Simulation summary

With r2SCAN+D3(BJ), we obtain for AuCN (space group P6mm, no. 183) (remark: without LO-TO splitting) a highest optical phonon frequency at Γ of 2308 cm^-1. Experiment gives AuCN (P6mm) a highest zone-centre phonon of 2236 cm⁻¹ (powder, infrared spectroscopy).

Calculations on Li2TiI6 (space group R-3, no. 148) with PET-OMAD-S+D3(BJ) (machine-learned potential) (remark: without LO-TO splitting) yield a highest optical phonon frequency at Γ of 303 cm^-1.

With r²SCAN, we obtain for Mg4LaY (space group F-43m, no. 216) (biaxial ε∥ = -1.5%, (110) plane) (remark: without LO-TO splitting) a highest optical phonon frequency at Γ of 328 cm^-1.

With PBEsol, we obtain for MgHg4SSe4 (space group R3m, no. 160) (remark: without LO-TO splitting) a highest optical phonon frequency at Γ of 286 cm^-1.

Calculations on AgAlS2 (space group P-4m2, no. 115) (under 1 GPa pressure) with PBEsol (remark: without LO-TO splitting) yield a highest optical phonon frequency at Γ of 463 cm^-1.

With r²SCAN, we obtain for Mg2La2Ag2Si3Ge (space group C2, no. 5) (remark: without LO-TO splitting) a highest optical phonon frequency at Γ of 411 cm^-1.

With r²SCAN, we obtain for La2Cd4Zn2GaSn (space group C222, no. 21) (with the lattice vectors of La2Au4Zn2GaSn) (remark: without LO-TO splitting) a highest optical phonon frequency at Γ of 224 cm^-1.

Calculations on Nb4Ta4SiGe3 (space group Amm2) with PBEsol (remark: without LO-TO splitting) yield a highest optical phonon frequency at Γ of 378 cm^-1.

With HISS, we obtain for Sn3InN (space group Pm-3m, no. 221) (remark: without LO-TO splitting) a highest optical phonon frequency at Γ of 103 cm^-1.

Calculations on ScY2Ga2N5 (space group R3m, no. 160) with PBEsol (remark: without LO-TO splitting) yield a highest optical phonon frequency at Γ of 682 cm^-1.

With PET-MAD-S 1.6 (machine-learned potential), we obtain for MgHf3C (space group Pm-3m, no. 221) (remark: without LO-TO splitting) a highest optical phonon frequency at Γ of 533 cm^-1.

Calculations on GeC (space group Imm2, no. 44) with PET-MAD-S 1.6 (machine-learned potential) (remark: without LO-TO splitting) yield a highest optical phonon frequency at Γ of 873 cm^-1.

With r²SCAN, we obtain for rock-salt InAs (biaxial ε∥ = -2%, (001) plane) (remark: without LO-TO splitting) a highest optical phonon frequency at Γ of 144 cm^-1. Measurements on unstrained InAs (zincblende, F-43m) find a highest zone-centre phonon of 217.4 cm⁻¹ (300 K, polarized micro-Raman).

With r²SCAN, we obtain for Mg2ScNbO6 (space group R3, no. 146) (remark: without LO-TO splitting) a highest optical phonon frequency at Γ of 773 cm^-1.

With r²SCAN, we obtain for MgZnHg4Se4Te2 (space group Cm, no. 8) (under 2 GPa pressure) (remark: without LO-TO splitting) a highest optical phonon frequency at Γ of 284 cm^-1.

Calculations on Sc3As2S (space group Immm, no. 71) (under 20 GPa pressure) with r²SCAN (remark: without LO-TO splitting) yield a highest optical phonon frequency at Γ of 377 cm^-1.